| Formula | Space group | System | measured | Theory | Remark | Result |
|---|---|---|---|---|---|---|
| Pt1 Ru9 | No. 187 | (10-10) biaxial strain, ε = -0.5% | - | DFT (r2SCAN) | - | V/N 13.6 Å³ per atom |
| Br2 Mn1 | - | 2D sheet | - | MACE-MPA-0 (machine-learned potential) | not the ground state | in-plane ⟨Y2D⟩ 25.37 N/m |
| GeSiN2O | P1 | P1 order with 62% unlike pairs | - | PW91 | - | calculated electronic band gap 3.54 eV |
| Ba3 Hf1 O9 Ti2 | No. 99 | - | - | SevenNet-l3i5+D3(BJ) (machine-learned potential) | doubtful | wavenumber of the lowest-lying optical phonon at the Brillouin zone centre (negative if imaginary) -256.3 cm⁻¹ |
| N2 Sn1 Ti1 | No. 166 | - | - | MACE-MPA-0 (machine-learned potential) | - | V/N 12.9 Å³ per atom |
| Mg5 S6 Zn1 | No. 123 | - | - | DFT-PBEsol | - | formation enthalpy -1.33 eV per atom |
| cubic antiperovskite Ca3PbO | - | uniaxial [110] strain of +2%, laterally clamped | - | MACE-MPA-0 (machine-learned potential) | - | energy difference ΔE with respect to the unstrained lattice 3.146 meV per atom; stress along the uniaxial loading direction (positive for tension) 2.080 GPa |
| Al1 As1 Ga1 Sb1 | No. 160 | (0001) biaxial strain, ε = +2% | - | DFT-PBE | - | εzz (z normal to the (0001) plane) -0.903 % |
| Mg1 Mn5 S3 Se3 | No. 156 | (10-10) biaxial strain, ε = -3% | - | MACE-MPA-0 (machine-learned potential) | - | V/N 24.1 Å³ per atom |
| C40 VSi2 | P6422 | -1.5% biaxial strain in the (10-10) plane | unstrained VSi2 (P6422): volume = 12.82 Å³/atom (diffraction) | DFT (LDA) | - | V/N 11.9 Å³ per atom |
| C2 Hf1 Ti1 | No. 123 | - | - | DFT-PBE | - | volumetric mass density 9.060 g/cm³; mean NN distance 2.250 Å; a-axis lattice constant 3.193 Å; lattice constant c 4.500 Å; avg. NN distance at the Ti site (6 neighbors) 2.255 Å |
| B2 TiAl | No. 221 | - | TiAl (phase not stated): band gap = 0 eV (metallic, no gap) | DFT (LDA) | - | calculated electronic band gap 0.00 eV |
| C3 Ge2 Sn1 | No. 156 | - | - | MACE-MPA-0 (machine-learned potential) | without LO-TO splitting | highest-frequency Γ mode without LO–TO splitting 868 cm⁻¹ |
| Pb2SeTe | - | sheet | - | PBE0@PBE | - | ionization potential (IP) 4.93 eV |
| Ca1 Ga1 Ge1 H1 | No. 156 | (0001) biaxial strain, ε = -1% | - | DFT (r2SCAN) | doubtful | average electron effective mass 0.29 m₀ |
| BaSrZr2O6 | Fm-3m | - | - | DFT-PBEsol | - | formation enthalpy -3.39 eV per atom |
| Pt2STe | - | sheet, -0.5% uniaxial strain along a shortest lattice vector | - | DFT (r2SCAN) | - | D(E) averaged from about 0.2 eV below to about 0.2 eV above EF 0.522 states/eV per atom |
| RbVCl3 | P63/mmc | +2.25% biaxial strain in the (0001) plane, other dimensions held | - | MACE-MPA-0 (machine-learned potential) | without LO-TO splitting | highest-frequency Γ mode without LO–TO splitting 250 cm⁻¹ |
| antifluorite Li2Te | - | - | volume = 22.93 Å³/atom (diffraction) | PBE+D3(BJ) | - | V/N 21.3 Å³ per atom |
| 4H-ZnS | P63mc | started as P63mc (form 2) | - | DFT-PBE | - | E − E(P63mc, form 1) 0.14 meV per atom |
| Mo4 S3 Te5 | No. 8 | uniaxially strained by -0.75% along [100] | - | r2SCAN+rVV10 | - | V/N 22.6 Å³ per atom |
| O5 Ta2 | No. 65 | (100) biaxial strain, ε = -1% | - | DFT-PBEsol | - | energy difference ΔE with respect to the unstrained lattice 4.501 meV per atom; mean in-plane stress σ∥ (positive = tensile) -5.123 GPa |
| Mo1 S4 W1 | No. 187 | uniaxially strained by +1% along [11-20] | - | PBE+D3(BJ) | - | V/N 17.5 Å³ per atom |
| Ba1 Ca1 O6 Ti2 | No. 225 | - | - | DFT-PBEsol | - | a-axis lattice constant 7.820 Å; volumetric mass density 5.127 g/cm³; mean NN distance 2.117 Å; minimum first-shell distance around Ca 2.765 Å; distance from calcium to the furthest atom in its first coordination sphere 2.765 Å |
| Al1 Cu2 In1 O4 | No. 187 | uniaxially strained by -1% along [0001] | - | DFT-PBEsol | - | V/N 11.7 Å³ per atom |
| Lu1 O14 Sc5 Ta2 | No. 5 | under biaxial strain of +3.6% in the (001) plane, other dimensions fixed | - | DFT-PBEsol | - | energy difference ΔE with respect to the unstrained lattice 27.69 meV per atom; mean in-plane stress σ∥ (positive = tensile) 10.03 GPa |
| Cr1 N3 Ta1 Ti1 | No. 164 | - | - | DFT-PBEsol | - | D(E) averaged from about 0.4 eV below to about 0.4 eV above EF 0.439 states/eV per atom; spin polarization near the Fermi level -4.36 %; largest local magnetic moment (spin contribution) 2.014 μB |
| rock salt PbS | - | under biaxial strain of +1.5% in the (001) plane, other dimensions fixed | - | optB86b-vdW | - | energy difference ΔE with respect to the unstrained lattice 5.204 meV per atom; mean in-plane stress σ∥ (positive = tensile) 2.148 GPa |
| MoNbCN | P4/mmm | - | - | SevenNet-l3i5 (machine-learned potential) | - | wavenumber of the lowest-lying optical phonon at the Brillouin zone centre (negative if imaginary) -131.4 cm⁻¹ |
| Ag1 Al6 Au1 La2 | No. 99 | uniaxially strained by -2% along [010] | - | PET-OMAD-S (machine-learned potential) | - | V/N 20.2 Å³ per atom |
| alpha-Ga2O3 | R-3c | - | Ga2O3 (C2/m): volume = 10.44 Å³/atom (273 K, diffraction) | DFT-PBEsol | - | V/N 9.7 Å³ per atom |
| SnGeSi2O8 | Imm2 | at 5 GPa | - | HSE06@PBE | - | calculated minimum direct band gap 4.723 eV |